Computed values

| Formula | Space group | System | Method | Result | observed |
|---|---|---|---|---|---|
| rhombohedral ZnSnO3 (zinc tin trioxide) | R32, rhombohedral | lattice parameters set to CdSnO3 values | PBE+D3 | computed lowest direct bandgap 0.654 eV | unstrained ZnSnO3 (R-3): optical gap 3.7 eV (at an unstated temperature, by optical absorption) |
| Nb3Ge | Pm-3m | - | PBE | cell volume per atom 17.4 Å³ per atom | Nb3Ge (Pm-3n): volume 17.25 Å³/atom (diffraction) |